Simulation summary

[vdW-DF3-opt1] Ge (space group I4/mmm, #139): density of states within about 0.2 eV of the Fermi level = 0.466 states/eV per atom, mean Fermi velocity = 15.57 10⁵ m/s
[r2SCAN meta-GGA] BeCd3STe3 (space group R3m): mean electron mass = 0.15 m_e
[DFT (PBEsol)] Li5PS (space group P4/mmm): lowest optical phonon at the zone centre (negative if imaginary) = 166.7 cm⁻¹, mean electronic relative permittivity = 5.825, long-wavelength refractive index (mean over directions) = 2.413, birefringence (extraordinary less ordinary index) = -0.012
[r2SCAN+D3(BJ)] SiO2 (space group C2221, #20): volume = 14 Å³/atom; vs lab value: volume 15.08 Å³/atom (diffraction)